- Al2Ni5O8 (space group Immm, orthorhombic): r2SCAN+U bulk modulus 200 GPa
- MgMo3F20 (space group P21/c): r2SCAN+U+rVV10 bulk modulus 15 GPa
- Ca2Th2AsSe3 (space group I4/mmm): r2SCAN+rVV10 bulk modulus 82 GPa
- Nb4Rh3O14 (space group P42/mnm, tetragonal): r²SCAN bulk modulus 238 GPa
- Sc2SiO5 (space group Pnnm): r²SCAN bulk modulus 125 GPa
- Mg4Fe7InS8O32F8 (space group P-1, triclinic): r2SCAN+U bulk modulus 66 GPa
- Sn2Pd (space group Pm-3m, cubic): r²SCAN bulk modulus 77 GPa
- BiAsSe (space group Pnma, orthorhombic): r2SCAN+rVV10 bulk modulus 35 GPa
- GaAl2Sb3 (space group Cc): r2SCAN+rVV10 bulk modulus 57 GPa
- Zn2Pt2ScBa3O3 (space group P4/nmm, tetragonal): r²SCAN bulk modulus 55 GPa
- Ti3BO (space group Cmcm, orthorhombic): r²SCAN bulk modulus 196 GPa
- KSr2Hf2TiON5 (space group P4/nmm): r²SCAN bulk modulus 106 GPa
- HoPaO4 (space group I41/amd): r²SCAN bulk modulus 216 GPa
- WTa2AlLiO10 (space group P-421m, tetragonal): r²SCAN bulk modulus 149 GPa
- CuSO3F (space group C2/m, monoclinic): r²SCAN bulk modulus 11 GPa
- Al3CsSi2F18 (space group P3m1, trigonal): r²SCAN bulk modulus 24 GPa
- IrHfAgS4 (space group Imma, orthorhombic): r2SCAN+rVV10 bulk modulus 99 GPa
- CuY3O6 (space group P-1, triclinic): r2SCAN+U bulk modulus 151 GPa
- Cu8SrBa16Te7O48 (space group P4/mmm, tetragonal): r2SCAN+U bulk modulus 109 GPa
- Ni18Ta8Zr (space group I4/mmm, tetragonal): r²SCAN bulk modulus 224 GPa
- SnAlLiSiN4 (space group I-4, tetragonal): r²SCAN bulk modulus 168 GPa
- bismoclite (BiOCl): r2SCAN+D4 bulk modulus 57 GPa [measured: BiOCl (P4/nmm): bulk modulus 54 GPa (nanostructure, high-pressure X-ray diffraction)]
- CsSc2Zr2N5 (space group P63/mmc): r²SCAN bulk modulus 156 GPa
- Al2SF4 (space group P42/n, tetragonal): r²SCAN bulk modulus 91 GPa